Task: estimate the DFT-r2SCAN result for Ti2CN (P4/mmm).
Answer: shear modulus G 214 GPa and Young modulus 513 GPa
Experiment gives Ti2CN (alloy, Fm-3m) a Young's modulus of 430 GPa (sound velocity).

Task: estimate the r2SCAN+rVV10 result for GeTe2 (P-3m1).
Answer: shear modulus G 10 GPa and Young modulus 28 GPa

Task: estimate the DFT-r2SCAN result for ZrCo2Si2 (I4/mmm).
Answer: shear modulus G 125 GPa and Young modulus 310 GPa

Q: What does r2SCAN+rVV10 give for Cd2Zn2Te3Se (C2)?
A: The shear modulus G is 19 GPa and the Young modulus is 51 GPa.

Task: estimate the r2SCAN+rVV10 result for CuScS2 (P3m1).
Answer: shear modulus G 41 GPa and Young modulus 107 GPa

Q: What does DFT-r2SCAN give for Mg14AlBi (P-6m2)?
A: The shear modulus G is 18 GPa and the Young modulus is 48.2 GPa.

Q: What does DFT-r2SCAN give for La12Ni6Ga (Im-3)?
A: The shear modulus G is 12 GPa and the Young modulus is 32 GPa.

Q: What does r2SCAN+rVV10 give for YVO3 (Pnma)?
A: The shear modulus G is 93 GPa and the Young modulus is 242 GPa.

Task: estimate the DFT-r2SCAN result for B2 CaCd (Pm-3m).
Answer: shear modulus G 20 GPa and Young modulus 50.4 GPa

Task: estimate the r2SCAN+rVV10 result for Tl2GeAs2S6 (P-3).
Answer: shear modulus G 20 GPa and Young modulus 51 GPa

Q: What does DFT-r2SCAN give for Ti4Os5Al (P4/mmm)?
A: The shear modulus G is 140 GPa and the Young modulus is 357 GPa.

Q: What does DFT-r2SCAN give for MgPdAu4 (C2/m)?
A: The shear modulus G is 33 GPa and the Young modulus is 93 GPa.

Q: What does DFT-r2SCAN give for InRuO4 (P21/c)?
A: The shear modulus G is 82 GPa and the Young modulus is 218 GPa.

Q: What does DFT-r2SCAN give for SrFe2Ge2 (C2/m)?
A: The shear modulus G is 48 GPa and the Young modulus is 116 GPa.

Q: What does DFT-r2SCAN give for Ni7O8 (Fm-3m)?
A: The shear modulus G is 95 GPa and the Young modulus is 244 GPa.

Task: estimate the DFT-r2SCAN result for SbP3O9 (Cc).
Answer: shear modulus G 21 GPa and Young modulus 55 GPa

Task: estimate the DFT-r2SCAN result for Sr2Nb5O9 (P4/mmm).
Answer: shear modulus G 109 GPa and Young modulus 276 GPa

Q: What does DFT-r2SCAN give for Mn5ZnGa4 (P4/mmm)?
A: The shear modulus G is 57 GPa and the Young modulus is 143 GPa.

Q: What does DFT-r2SCAN give for Cd2Zn (Fm-3m)?
A: The shear modulus G is 17 GPa and the Young modulus is 45 GPa.

Task: estimate the DFT-r2SCAN result for La3GdO (Pm-3m).
Answer: shear modulus G 27 GPa and Young modulus 68 GPa

Q: What does DFT-r2SCAN give for Ti5CuSb2 (I4/mcm)?
A: The shear modulus G is 61 GPa and the Young modulus is 157 GPa.

Task: estimate the DFT-r2SCAN result for Tl4GeS4 (Cc).
Answer: shear modulus G 6 GPa and Young modulus 15 GPa

Task: estimate the DFT-r2SCAN result for ZnV2S4 (Fd-3m).
Answer: shear modulus G 37 GPa and Young modulus 97 GPa

Task: estimate the r2SCAN+rVV10 result for Ba2Sr2Bi2O (I4/mmm).
Answer: shear modulus G 26 GPa and Young modulus 64 GPa

Q: What does DFT-r2SCAN give for Cr2Th3N6 (I4/mmm)?
A: The shear modulus G is 125 GPa and the Young modulus is 313 GPa.

Q: What does DFT-r2SCAN give for TmTiGe (P4/nmm)?
A: The shear modulus G is 63 GPa and the Young modulus is 155 GPa.

Task: estimate the r2SCAN+rVV10 result for TlCu(CO3)(OH) (P63/m).
Answer: shear modulus G 18 GPa and Young modulus 47 GPa

Q: What does DFT-PBEsol give for Mg2Ni7 (C2/m)?
A: The shear modulus G is 72 GPa and the Young modulus is 186 GPa.

Q: What does r2SCAN+U give for Mn7F16 (R-3)?
A: The shear modulus G is 26 GPa and the Young modulus is 69 GPa.

Task: estimate the DFT-r2SCAN result for GaSiO3 (C2/c) (spin polarization neglected).
Answer: shear modulus G 62.2 GPa and Young modulus 161 GPa

Task: estimate the DFT-r2SCAN result for L21 Cu2HfAl.
Answer: shear modulus G 59 GPa and Young modulus 157 GPa

Task: estimate the r2SCAN+U result for Mn5CrO8 (C2/m).
Answer: shear modulus G 53 GPa and Young modulus 143 GPa